Calculated properties

crystal	space group	system	method	remark	result	experimental value
rutile HfO₂	#136	-	r2SCAN meta-GGA	-	theoretical smallest direct gap 4.526 eV	HfO2 (phase not stated): smallest direct gap 5.9 eV
MnS	#166	+3.6% (0001) biaxial strain	PET-OMat-S (machine-learned potential)	-	average volume per atom 16.5 Å3/atom	unstrained MnS (F-43m): volume 21.95 Å³/atom (diffraction)
Y₂OSeTe	#160	-	DFT (PBE)	doubtful: it includes the strain energy of another functional's geometry	enthalpy of formation -2.16 eV per atom	-
Na₂TaO₃	#12	-	PET-OMat-S (machine-learned potential)	without LO-TO splitting	highest-frequency Γ mode without LO–TO splitting 635 1/cm	-